Simulation summary

| compound | space group | system | functional | remark | result | expt. |
|---|---|---|---|---|---|---|
| Mo2S3Se | - | sheet, +0.75% uniaxial strain along a shortest lattice vector | DFT (r2SCAN) | - | transverse strain in the plane -0.189 % | - |
| wurtzite aluminum arsenide | P6₃mc | biaxially strained by +3% in the (0001) plane | DFT (LDA) | - | lattice constant a 4.101 Å; lattice constant c 6.456 Å; density 3.599 g/cm³; mean distance to the nearest neighbour 2.459 Å; shortest distance from As to its first shell of neighbours 2.459 Å; longest distance from As to its first shell of neighbours 2.490 Å | unstrained AlAs (zincblende, F-43m): density 3.76 g/cm³ (calculated from lattice parameter) |
| Li2NaPb | Fm-3m | - | MACE-MPA-0 (machine-learned potential) | - | lowest optical phonon at the zone centre (negative if imaginary) 124.8 cm⁻¹ | - |
| Li2AgF3 | P63/mcm | - | DFT (PBE) | - | formation energy -2.23 eV/atom | - |
| CuPt-ordered In₀.₅Ga₀.₅As | R3m | biaxially strained by +1% in the (0001) plane | DFT (r2SCAN) | - | lowest optical phonon at the zone centre (negative if imaginary) 52.23 cm⁻¹ | - |
| MoWC2 | P3m1 | - | DFT (r2SCAN) | - | volume 12.5 Å³/atom | - |
| ordered Ti₀.₅Hf₀.₅Si₂ | F222 | - | DFT (r2SCAN) | - | density of states within about 0.2 eV of the Fermi level 0.322 states/eV per atom | - |
| Rb3Sb | Fm-3m | at 2 GPa | DFT (r2SCAN) | - | lowest optical phonon at the zone centre (negative if imaginary) 59.17 cm⁻¹ | - |
| PbGe5 | P21 | - | PET-MAD-S 1.6 (machine-learned potential) | - | volume 23.4 Å³/atom | - |
| C2 Ta1 Zr1 | R-3m | -1% uniaxial deformation along [0001] | DFT (PBEsol) | - | volume 11.7 Å³/atom | - |
| K2 Nb1 O6 Ta1 | P4/mmm | - | HSE06@PBE | - | computed band gap 3.49 eV | KTa0.5Nb0.5O3 (alloy): band gap 3.6 eV |
| silver bismuth sulfide (AgBiS₂) | R-3m | +3.6% uniaxial deformation along [11-20] | WC | - | volume 21.6 Å³/atom | unstrained AgBiS2 (P-3m1): volume 22.79 Å³/atom (diffraction) |
| ruthenium diboride (RuB₂) | Pmmn | - | DFT (r2SCAN) | - | longest distance from Ru to its first shell of neighbours 2.273 Å | - |
| Al1 La2 Mn1 O6 | P4/mmm | - | DFT (PBE) | doubtful: the average over energy may be far from the value at the Fermi level itself, and can even change the other way | density of states within about 0.2 eV of the Fermi level 0.154 states/eV per atom; spin polarisation near the Fermi level -21.66 % | - |
| Au1 In2 Sb2 | P-3m1 | at 2 gigapascals | DFT (PBE) | - | volume 24.8 Å³/atom | - |
| ordered PtIn₁.₅Al₀.₅ | Cmmm | - | DFT (PBEsol) | - | longest distance from Pt to its first shell of neighbours 2.859 Å | - |